{"compound": "LaB6", "space_group": "Pm-3m", "system": "at 8 GPa", "measured": "LaB6 (Pm-3m) at ambient pressure: volume = 10.26 Å³/atom (diffraction)", "method": "WC", "average volume per atom [Å³/atom]": 9.7}
{"compound": "ScIn2GaN4", "space_group": "Cmmm", "method": "DFT (PBE)", "average volume per atom [Å³/atom]": 11.9}
{"compound": "CsCl-type LiAu", "space_group": "Pm-3m", "method": "DFT (PBEsol)", "average volume per atom [Å³/atom]": 14.3}
{"compound": "Cu5S4Te", "space_group": "Cm", "method": "DFT (PBE)", "average volume per atom [Å³/atom]": 19.4}
{"compound": "HgZnTe2", "space_group": "R3m", "method": "DFT (LDA)", "average volume per atom [Å³/atom]": 29.5}
{"compound": "Pt3Ni3Ge2Si", "space_group": "Pm", "system": "biaxial ε∥ = -1.5%, (001) plane", "method": "DFT (PBEsol)", "average volume per atom [Å³/atom]": 13.1}
{"compound": "β-Si3N4", "system": "P = 6 GPa", "measured": "Si3N4 (P63/m) at ambient pressure: volume = 10.39 Å³/atom (150 K, diffraction)", "method": "GFN1-xTB (tight binding)", "average volume per atom [Å³/atom]": 11.0}
{"compound": "Ga2ScN3", "space_group": "P6_3mc", "system": "[11-20] axis strained uniaxially by +0.8%", "method": "DFT (PBE)", "average volume per atom [Å³/atom]": 12.8}
{"compound": "ScAlN2", "space_group": "I41/amd", "system": "+0.8% biaxial strain in the (001) plane", "method": "SevenNet-0 (machine-learned potential)", "average volume per atom [Å³/atom]": 10.3}
{"compound": "In2AlGaO6", "space_group": "Cm", "system": "biaxial ε∥ = -1.6%, (001) plane", "method": "DFT (PBEsol)", "average volume per atom [Å³/atom]": 11.1}
{"compound": "RbC8", "space_group": "Fddd", "system": "[010] axis strained uniaxially by -1.5%", "method": "DFT (PBE)", "average volume per atom [Å³/atom]": 13.6}
{"compound": "Hg2BiBr", "space_group": "R-3m", "system": "P = 2 GPa", "method": "MACE-MPA-0 (machine-learned potential)", "average volume per atom [Å³/atom]": 29.1}